Computed values

beta-tungsten oxide (W10O29)
functional: r2SCAN+U+rVV10
average volume per atom: 14 Å^3/atom
measured: volume = 13.67 Å³/atom (diffraction)

ErNi4In (F-43m, No. 216), F interstitial
functional: r2SCAN
remark: 4f moments left out
binding energy for single-F insertion: 1.22 eV
relaxation volume of one F interstitial: 13.5 Å3
change in total magnetization of the cell upon insertion of one F atom: 0.77 μB

Li2CuSb (F-43m, No. 216)
functional: the study of doping limits (r2SCAN+rVV10, against HSE06's band edges)
n-type Fermi-level pinning position below the conduction band edge: 1.53 eV
p-type dopability limit above the valence band edge: -2.02 eV

ScIrAl5 (P4/mmm), (112) surface
functional: r2SCAN
specific surface energy: 1.6 J/m²